First-principles data

Formula	Symmetry	System	Method	Mean atomic volume [A^3/atom]	experiment
TaCd3	Pm-3m	+1% biaxial strain in the (001) plane	r²SCAN	19.5	-
BaGe	Cmcm	+1% uniaxial strain along [001]	PBE	34.1	unstrained BaGe (Cmcm): volume 32.45 Å³/atom (diffraction)